{"compound": "elemental ruthenium", "system": "at 3 gigapascals", "method": "LDA", "remark": "without LO-TO splitting", "highest zone-center phonon [cm-1]": 275}
{"compound": "rock-salt potassium fluoride", "method": "GGA-PBEsol", "remark": "without LO-TO splitting", "highest zone-center phonon [cm-1]": 182, "expt.": "highest zone-centre phonon 185.8 cm⁻¹"}
{"compound": "aluminium arsenide", "system": "ε_[001] = -1.6%, uniaxial", "method": "GFN1-xTB (tight binding)", "remark": "without LO-TO splitting", "highest zone-center phonon [cm-1]": 340, "expt.": "unstrained AlAs (zinc blende, F-43m): highest zone-centre phonon 363 cm⁻¹ (Raman)"}
{"compound": "3C-carborundum", "system": "ε_[110] = +2.4%, uniaxial", "method": "GGA-PBEsol", "remark": "without LO-TO splitting", "highest zone-center phonon [cm-1]": 788, "expt.": "unstrained SiC (3C (zinc blende), F-43m): highest zone-centre phonon 797.5 cm⁻¹ (292 K, FTIR reflectance)"}
{"compound": "WC-type vanadium(III) nitride", "method": "PET-OMAD-S (machine-learned potential)", "remark": "without LO-TO splitting", "highest zone-center phonon [cm-1]": 603}
{"compound": "TaWMo₂", "space_group": "Fm-3m", "method": "GGA-PBE", "remark": "without LO-TO splitting", "highest zone-center phonon [cm-1]": 229}
{"compound": "lanthanum scandium oxide", "space_group": "P-6m2", "method": "PET-OMat-S (machine-learned potential)", "remark": "without LO-TO splitting", "highest zone-center phonon [cm-1]": 643}
{"compound": "wurtzite ZnO", "space_group": "P63mc", "system": "at 7.5 GPa", "method": "GGA-PBEsol", "remark": "without LO-TO splitting", "highest zone-center phonon [cm-1]": 567, "expt.": "ZnO (P63mc): highest zone-centre phonon 552 cm⁻¹ (the silent B1 mode, at 10 K, by inelastic neutron scattering, on a single crystal)"}
{"compound": "rock-salt tantalum(IV) carbide", "method": "r²SCAN", "remark": "without LO-TO splitting", "highest zone-center phonon [cm-1]": 542}
{"compound": "rock-salt BaS", "space_group": "Fm-3m", "system": "+1.6% biaxial strain in the (001) plane", "method": "PBE+D3(BJ)", "remark": "without LO-TO splitting", "highest zone-center phonon [cm-1]": 162, "expt.": "unstrained BaS (Fm-3m): highest zone-centre phonon 150 cm⁻¹ (infrared reflection TO mode)"}
{"compound": "hcp hafnium metal", "space_group": "P6₃/mmc", "system": "sheared by +4.5% between the [0001] and [11-20] axes", "method": "GGA-PBEsol", "remark": "without LO-TO splitting", "highest zone-center phonon [cm-1]": 109}
{"compound": "ordered Cd₀.₅Zn₀.₅S", "space_group": "R3m", "method": "GGA-PBEsol", "remark": "without LO-TO splitting", "highest zone-center phonon [cm-1]": 324}
{"compound": "B2 CoAl", "space_group": "Pm-3m", "method": "r²SCAN", "remark": "without LO-TO splitting", "highest zone-center phonon [cm-1]": 348}
{"compound": "ordered MoSb₀.₅P₀.₅", "space_group": "P-6m2", "method": "GGA-PBEsol", "remark": "without LO-TO splitting", "highest zone-center phonon [cm-1]": 409}
{"compound": "fluorite-type strontium dichloride", "space_group": "Fm-3m", "system": "+2% isotropic strain within the (001) plane", "method": "GGA-PBEsol", "remark": "without LO-TO splitting", "highest zone-center phonon [cm-1]": 186}
{"compound": "Si₃NbN₄", "space_group": "Pm-3m", "method": "r²SCAN", "remark": "without LO-TO splitting", "highest zone-center phonon [cm-1]": 520}